tetragonal Al4 Ge1 Sn1 Te2 in I-4, -2.4% uniaxial strain along [110]
functional: DFT (PBEsol)
volume per atom: 28.0 Å³/atom

Ti2TaNi in P4/mmm
functional: r2SCAN meta-GGA
volumetric mass density: 8.971 g/cc
average nearest-neighbor distance ⟨d_NN⟩: 2.679 angstrom
a-axis lattice constant: 2.930 angstrom
lattice constant c: 7.231 angstrom
average distance from the Ni site to its 8 nearest neighbors: 2.603 angstrom

hexagonal perovskite cesium vanadium trichloride
functional: HSE12s
net spin moment: 0.60 μ_B/atom

rhombohedral ordered TaSe0.75S1.25 in R3m
functional: r2SCAN+D3(BJ)
volume per atom: 20.8 Å³/atom

orthorhombic HfO2 (hafnium oxide) in Pca21, +2.25% shear strain between [010] and [001]
functional: HISS+SOC
calculated direct band gap: 7.254 eV
expt.: unstrained HfO2 (phase not stated): smallest direct gap = 5.9 eV

rhombohedral Au1 Cl3 Mg1 in R-3
functional: HSE06 hybrid DFT
calculated direct band gap: 3.742 eV

monoclinic C3H6N8O in P21/c, at 2 GPa
functional: r2SCAN+D3(BJ)
a-axis lattice constant: 8.099 angstrom
b lattice parameter: 7.046 angstrom
lattice constant c: 11.69 angstrom
volumetric mass density: 1.833 g/cc
average nearest-neighbor distance ⟨d_NN⟩: 1.191 angstrom
minimum first-shell distance around N: 1.020 angstrom
expt.: C3H6N8O (P21/c): a = 8.538 Å (single crystal, 115.75 K, single-crystal X-ray diffraction, on the paper's own axes)

orthorhombic Na2UO4 (sodium monouranate) in Cmmm
functional: DFT (PBEsol)
lowest Γ-point phonon frequency excluding acoustic modes (imaginary reported as negative): 69.20 cm^-1

orthorhombic As2 Ir1 Mn1 Sr1 in F222, +1.6% uniaxial strain along [001]
functional: DFT (PBEsol)
volume per atom: 19.3 Å³/atom

cubic Ag1 Bi1 Sr2 in Pm-3m
functional: r2SCAN meta-GGA
volume per atom: 32.6 Å³/atom

PrNiSi in P4/nmm
functional: DFT (PBEsol)
a-axis lattice constant: 4.021 angstrom
lattice constant c: 6.628 angstrom
volumetric mass density: 7.056 g/cc
average nearest-neighbor distance ⟨d_NN⟩: 2.546 angstrom

Co5Ni3Cu2 in Amm2
functional: DFT (PBEsol)
volume per atom: 10.6 Å³/atom

MnNi5Ga4 in P4/mmm
functional: PET-OMat-S (machine-learned potential)
volume per atom: 12.3 Å³/atom

CaIn2Te4 in I422
functional: TASK
calculated E_gap: 1.40 eV

orthorhombic Au7 Cu2 In2 in Immm, +1.5% biaxial strain in the (001) plane
functional: r2SCAN meta-GGA
average DOS within approximately ±0.4 eV of the Fermi level: 0.303 states/eV per atom
strain-induced change in total energy: 3.201 meV/atom
half-trace of the in-plane stress tensor (compression negative): 1.746 GPa

orthorhombic Mg1 N5 Sn4 in Immm
functional: HSE06 hybrid DFT
volume per atom: 13.1 Å³/atom